First-principles data

MGGAC run on B4SbAsP2 (Pm), 1 + 1 superlattice finished: CBM effective mass = 0.29 mₑ
rev-vdW-DF2 run on ordered SnSe₀.₅S₀.₅ (P-1, no. 2), superlattice with a 4 + 4 repeat finished: CBM effective mass = 0.22 mₑ
DFT-LDA run on Nb2Co3Ge (P63/mmc) finished: density of states within about 0.4 eV of the Fermi energy = 1.202 states/eV per atom
SCAN+rVV10 run on GaP (P42/mnm) finished: CBM effective mass = 0.26 mₑ [observed: GaP (zincblende, F-43m): electron mass 0.35 m_e]
PBEsol+SOC run on MnNi₂Pd₂Cu₃ (P4mm, no. 99), superlattice with a 1 + 1 repeat finished: net spin moment = 0.48 Bohr magnetons per atom
PET-OMAD-S (machine-learned potential) run on VZnAlGa (I-4m2, no. 119), superlattice with a 1 + 1 repeat finished: ΔEf = -0.16 eV per atom
HISS run on Ca₂LiCdGa₆ (P-4m2, no. 115), superlattice with a 1 + 1 repeat finished: density of states within about 0.4 eV of the Fermi energy = 0.239 states/eV per atom
HLE17 run on Sc2TeS (R3m) finished: density of states within about 0.4 eV of the Fermi energy = 0.514 states/eV per atom
DFT (PBEsol) run on MgCdC₃ (P2/m, no. 10), superlattice with a 1 + 1 repeat finished: ΔEf = 0.63 eV per atom
OFR2 run on MoAs (P-6m2, no. 187) finished: calculated band gap = 0.00 eV
rev-vdW-DF2 run on CuAgC4N6 (Amm2), 2 + 2 superlattice (remark: doubtful: it relaxed to a cell whose proportions differ from the given one's by over 8%) finished: CBM effective mass = 0.39 mₑ
r²SCAN+SOC run on CrFeIr₆ (P4/mmm, no. 123), superlattice with a 1 + 1 repeat finished: net spin moment = 0.57 Bohr magnetons per atom
RPA@r²SCAN run on Fe₃AlGe₂ (P4/mmm, no. 123) finished: ΔEf = -0.06 eV per atom
DFT-LDA run on Bi₂VSbO₈ (P2/c, no. 13), superlattice with a 2 + 2 repeat finished: CBM effective mass = 1.00 mₑ
HSE06+D3 run on AgC2N3 (Cmcm) (remark: doubtful: two programs disagree under rev-vdW-DF2) finished: volume = 15.4 Å³ per atom [observed: AgC2N3 (Pnma): volume 14.53 Å³/atom (diffraction)]
DFT (PBEsol) run on Y₂AgMg (Fm-3m, no. 225) finished: density of states within about 0.4 eV of the Fermi energy = 1.082 states/eV per atom
PET-OMat-S (machine-learned potential) run on NbFeNi₂ (P4/mmm, no. 123) finished: bulk modulus = 166 GPa
DFT (PBEsol) run on Zn₂Hg₄TeSSe₄ (Cm, no. 8), superlattice with a 1 + 1 repeat finished: volume = 26.9 Å³ per atom
TM run on ordered AmOBr₀.₅Cl₀.₅ (P4mm, no. 99), superlattice with a 1 + 1 repeat finished: net spin moment = 2.00 Bohr magnetons per atom
DFT (PBEsol) run on Co2Cu2NiAg (Amm2), 1 + 1 superlattice finished: average bond length from Cu to its 12 closest atoms = 2.550 angstrom
r2SCAN meta-GGA run on SrAuP (I-4m2) finished: a-axis lattice constant = 4.319 angstrom, lattice parameter c = 14.98 angstrom, D_calc = 7.500 g cm⁻³, average nearest-neighbor distance = 2.696 angstrom, average bond length from Sr to its 12 closest atoms = 3.301 angstrom
DFT (PBEsol) run on MgCdZnHgSe4 (Pm), 2 + 2 superlattice finished: ΔEf = -0.64 eV per atom
WC run on YGaCO (P6₃mc, no. 186) (remark: doubtful: it includes the strain energy of another functional's geometry) finished: ΔEf = -1.46 eV per atom
TASK run on Ca2In2S5, sheet finished: electron affinity (EA) = 3.83 eV